DFT (r2SCAN) run on hexagonal caesium hydride (P63/mmc, no. 194), neutral H vacancy defect (VH), 36-atom cell, Cs-rich finished: defect formation enthalpy ΔHf = 0.4 eV
DFT (r2SCAN) run on (010)-oriented orthorhombic SnGeTe3 surface (Ima2, no. 46), 18.9 Å film (remark: doubtful) finished: average DOS within approximately ±0.2 eV of the Fermi level = 0.184 states/eV per atom
DFT (PBEsol) run on orthorhombic Fe5Ag2Pt2Ni (Pmm2, no. 25) finished: D_calc = 11.84 g/cc, mean nearest-neighbor separation = 2.532 angstrom, length of lattice vector a = 2.659 angstrom, b lattice parameter = 3.750 angstrom, cell length c = 13.28 angstrom, average distance d_avg from Pt to the 12 nearest atoms = 2.644 angstrom
hybrid DFT (HSE06) run on orthorhombic Sn5PbSiO8 (Imm2, no. 44), far pair finished: shortest Pb–Pb distance = 7.329 angstrom
optB88-vdW run on Ca4RhPd3 (P4/mmm) finished: average DOS within approximately ±0.4 eV of the Fermi level = 0.410 states/eV per atom
DFT (PBEsol) run on trigonal ordered SnS1.5Te0.5 (P3m1, no. 156), neutral Te vacancy defect (VTe), 24-atom cell finished: average DOS within approximately ±0.4 eV of the Fermi level = 0.302 states/eV per atom
hybrid DFT (HSE06) run on orthorhombic Ca3VN3 (Cmcm, no. 63) finished: length of lattice vector a = 8.480 angstrom, b lattice parameter = 10.32 angstrom, cell length c = 5.050 angstrom [measured: a = 8.536, b = 10.377, c = 5.064 Å (diffraction, on the paper's own axes)]
r2SCAN+D3(BJ)-ATM run on monoclinic Rb4CdZnSn2 (C2/m, no. 12), substitutional In on the Zn site (InZn), 1 in 4 (remark: doubtful: it includes the strain energy of another functional's geometry) finished: substitutional energy = -0.1 eV